GdMn$_{2}$Si$_{2}$ (space group I4/mmm, #139) (under biaxial strain of +0.8% in the (001) plane) was studied in optPBE-vdW, where its volume equals 16.1 Å³ per atom.

Ca3W2O7 (space group I4/mmm) was studied in r²SCAN, where its volume equals 12.7 Å³ per atom.

Within r²SCAN+rVV10, Ni2CuAuTe8 (space group C2/m) is found to have a volume of 24.0 Å³ per atom.

La$_{4}$Zn$_{3}$ (space group R-3, #148) was studied in PET-MAD-S 1.6 (machine-learned potential), where its volume equals 27.1 Å³ per atom.

Li$_{8}$Pb (space group I4/mmm, #139) was studied in GGA-PBEsol, where its volume equals 19.5 Å³ per atom.

Within rev-vdW-DF2, ordered Pd$_{2}$CuIn$_{0.5}$Ga$_{0.5}$ (space group I4/mmm, #139) is found to have a volume of 14.7 Å³ per atom.

ZrTa3Pt2Ge4 (space group Cm) (+0.5% uniaxial strain along [001]) was studied in r²SCAN, where its volume equals 16.9 Å³ per atom.

Experiment gives CS14 (R-3m) at ambient pressure a volume of 25.30 Å³/atom (diffraction). CS$_{14}$ (space group R-3m, #166) (at a pressure of 0.5 GPa) was studied in LDA, where its volume equals 20.8 Å³ per atom.

Pt$_{2}$AuCu$_{2}$Pd$_{3}$ (space group C2/m, #12) (uniaxially strained by +2.4% along [010]) was studied in GGA-PBEsol, where its volume equals 14.4 Å³ per atom.

Rb2Cu2HfTe4 (space group C2/m) was studied in GGA-PBEsol, where its volume equals 28.6 Å³ per atom.

Within PET-OMAD-S+D3(BJ) (machine-learned potential), Zn$_{4}$SbP$_{3}$Cl$_{4}$ (space group Cm, #8) is found to have a volume of 21.9 Å³ per atom.

Within r²SCAN, TaMo$_{2}$B$_{2}$ (space group P4/mbm, #127) (under biaxial strain of +2.4% in the (001) plane) is found to have a volume of 12.2 Å³ per atom.

Within MACE-MPA-0 (machine-learned potential), Ni$_{3}$CoSn$_{3}$ (space group Cm, #8) is found to have a volume of 16.5 Å³ per atom.

VFe$_{2}$ (space group I4/mmm, #139) was studied in GGA-PBEsol (remark: doubtful), where its volume equals 11.4 Å³ per atom.

C$_{4}$O$_{2}$Se$_{4}$ (space group P2$_{1}$/c, #14) (under biaxial strain of -0.75% in the (010) plane) was studied in HSE06+D3, where its volume equals 20.2 Å³ per atom.

Within HSE06, Ta$_{2}$TiMoSi$_{4}$ (space group Pmm2, #25) (uniaxially strained by +1% along [010]) is found to have a volume of 15.2 Å³ per atom.

Pt$_{3}$SSe$_{5}$ (space group P31m, #157) (uniaxially strained by +1% along [11-20]) was studied in rev-vdW-DF2, where its volume equals 20.3 Å³ per atom.

MoInOF$_{2}$ (space group P4/mmm, #123) was studied in vdW-DF-cx, where its volume equals 14.4 Å³ per atom.

Ga3Al2P4Sb (space group R3m) was studied in GGA-PBEsol, where its volume equals 21.8 Å³ per atom.

Within HSE06+D3, O2BrF (space group Cc) (at 1 GPa) is found to have a volume of 16.0 Å³ per atom.

V$_{2}$Ir (space group I4/mmm, #139) was studied in r²SCAN, where its volume equals 13.4 Å³ per atom.

Within SevenNet-l3i5 (machine-learned potential), CrRuFe$_{2}$ (space group P4/mmm, #123) (uniaxially strained by +2.4% along [110]) is found to have a volume of 11.8 Å³ per atom.

MgPb$_{2}$Sn$_{2}$Se$_{5}$ (space group R3m, #160) was studied in PET-OMAD-S (machine-learned potential), where its volume equals 26.0 Å³ per atom.

Measurements on Ca2SnO4 (Pbam) find a volume of 13.02 Å³/atom (diffraction). Within GGA-PBEsol, dicalcium stannate (Ca$_{2}$SnO$_{4}$) (space group Pbam, #55) is found to have a volume of 12.9 Å³ per atom.